First-principles data

Within DFT (LDA), the (100) surface plane of GaPt₂Zr₂ (C2/c, No. 15) (13.3 Å film) is found to have an electronic DOS in a window of about ±0.2 eV centered on the Fermi energy of 0.781 states/eV per atom.

Al₂GeMn (Cmcm, No. 63) was studied in HSE12, where its electronic DOS in a window of about ±0.2 eV centered on the Fermi energy equals 0.251 states/eV per atom, its spin polarisation of the electronic states near the Fermi level equals -22.08 % and its largest on-site spin moment equals 2.138 Bohr magnetons.

Within DFT (LDA), the (112̄0) surface plane of Ir₃Zn (P6̄m2, No. 187) (5.4 Å film) is found to have an electronic DOS in a window of about ±0.2 eV centered on the Fermi energy of 1.254 states/eV per atom.

The (110) surface plane of ordered RhIn₀.₂Al₀.₈ (P4/mmm, No. 123) (8.4 Å film) was studied in r²SCAN+D3(BJ)-ATM, where its electronic DOS in a window of about ±0.2 eV centered on the Fermi energy equals 0.412 states/eV per atom.

The (101̄0) surface plane of Ag₃In (P6₃/mmc, No. 194) (10.2 Å film) was studied in DFT-r2SCAN (remark: doubtful), where its electronic DOS in a window of about ±0.2 eV centered on the Fermi energy equals 0.295 states/eV per atom.

A (010) film of Al₄CoTi (about 10 Å thick (on the ordered crystal's own axes)) was studied in DFT-PBEsol, where its electronic DOS in a window of about ±0.2 eV centered on the Fermi energy equals 0.674 states/eV per atom.

The (100) surface plane of CoFeMn₂ (I4/mmm, No. 139) (3.4 Å film) was studied in DFT-r2SCAN, where its electronic DOS in a window of about ±0.2 eV centered on the Fermi energy equals 0.765 states/eV per atom, its spin polarisation of the electronic states near the Fermi level equals -44.98 % and its largest on-site spin moment equals 3.858 Bohr magnetons.

Within mBEEF, the (112̄0) surface plane of Au₂CaMg (R3̄m, No. 166) (4.7 Å film) is found to have an electronic DOS in a window of about ±0.2 eV centered on the Fermi energy of 0.442 states/eV per atom.

Within DFT-PBEsol, a (110) film of FeGaV (about 10 Å thick) is found to have an electronic DOS in a window of about ±0.2 eV centered on the Fermi energy of 0.930 states/eV per atom.

Within r²SCAN+SOC, the (010) surface plane of N₃NbZr₃ (Cmcm, No. 63) (9.0 Å film) is found to have an electronic DOS in a window of about ±0.2 eV centered on the Fermi energy of 0.514 states/eV per atom.

The (101̄0) surface plane of CoNb₂Ni₃ (P6₃/mmc, No. 194) (12.3 Å film) was studied in HISS, where its electronic DOS in a window of about ±0.2 eV centered on the Fermi energy equals 0.389 states/eV per atom, its spin polarisation of the electronic states near the Fermi level equals -2.52 % and its largest on-site spin moment equals 2.069 Bohr magnetons.

Within BEEF-vdW, the (11-20) surface of CaLa2Ir (R-3m) (8.3 Å film) is found to have an electronic DOS in a window of about ±0.2 eV centered on the Fermi energy of 1.193 states/eV per atom.

Within DFT (LDA), a (110) film of AgIr₂Mg₃ (about 11 Å thick (on the ordered crystal's own axes)) is found to have an electronic DOS in a window of about ±0.2 eV centered on the Fermi energy of 0.487 states/eV per atom.

The (110) surface plane of MnTi₂Zr (P4/mmm, No. 123) (4.2 Å film) was studied in HSEsol, where its electronic DOS in a window of about ±0.2 eV centered on the Fermi energy equals 0.764 states/eV per atom.

Within DFT (LDA), a (110) film of AuPd₂Zn (about 9 Å thick) is found to have an electronic DOS in a window of about ±0.2 eV centered on the Fermi energy of 0.256 states/eV per atom.

A (110) film of TiIrO4 (about 9 Å thick ({100} on the underlying tetragonal axes), with Se for the outermost O) was studied in HSE12s, where its electronic DOS in a window of about ±0.2 eV centered on the Fermi energy equals 0.270 states/eV per atom.

Within BEEF-vdW, the (110) surface of MnCo5Ga4 (P4/mmm) (8.0 Å film) is found to have an electronic DOS in a window of about ±0.2 eV centered on the Fermi energy of 0.872 states/eV per atom, a spin polarisation of the electronic states near the Fermi level of 14.50 % and a largest on-site spin moment of 3.347 Bohr magnetons.

DyIr₂Si₂ (I4/mmm, No. 139) was studied in DFT-HSE06, where its electronic DOS in a window of about ±0.2 eV centered on the Fermi energy equals 0.247 states/eV per atom, its spin polarisation of the electronic states near the Fermi level equals 4.15 % and its largest on-site spin moment equals 5.043 Bohr magnetons. As measured, DyIr2Si2 (I4/mmm) has an ordered moment of 10 μB (for Dy, neutron diffraction and Mössbauer study).

Within DFT-PBEsol, the (112̄0) surface plane of Au₃CuNi₂Sn₆ (P3̄1m, No. 162) (3.6 Å film) is found to have an electronic DOS in a window of about ±0.2 eV centered on the Fermi energy of 0.644 states/eV per atom.

Within HSE03, the (101) surface plane of In₅ScZr₄ (P4/mmm, No. 123) (9.3 Å film) is found to have an electronic DOS in a window of about ±0.2 eV centered on the Fermi energy of 0.583 states/eV per atom.

CMoV (P3m1, No. 156) was studied in optB88-vdW, where its electronic DOS in a window of about ±0.2 eV centered on the Fermi energy equals 0.495 states/eV per atom and its Fermi-surface average of vF equals 4.592 10⁵ m/s.

Within DFT-HSE06, a (10-10) film of Cu₂MgPd₃ (about 7 Å thick ({211} on the underlying cubic axes)) is found to have an electronic DOS in a window of about ±0.2 eV centered on the Fermi energy of 0.192 states/eV per atom.

The (112̄0) surface plane of C₃Mo₄ (R3m, No. 160) (6.0 Å film) was studied in DFT-r2SCAN, where its electronic DOS in a window of about ±0.2 eV centered on the Fermi energy equals 0.568 states/eV per atom.

H₃Tm (P6₃/mmc, No. 194) was studied in MS1, where its electronic DOS in a window of about ±0.2 eV centered on the Fermi energy equals 0.737 states/eV per atom, its spin polarisation of the electronic states near the Fermi level equals -95.40 % and its largest on-site spin moment equals 1.845 Bohr magnetons.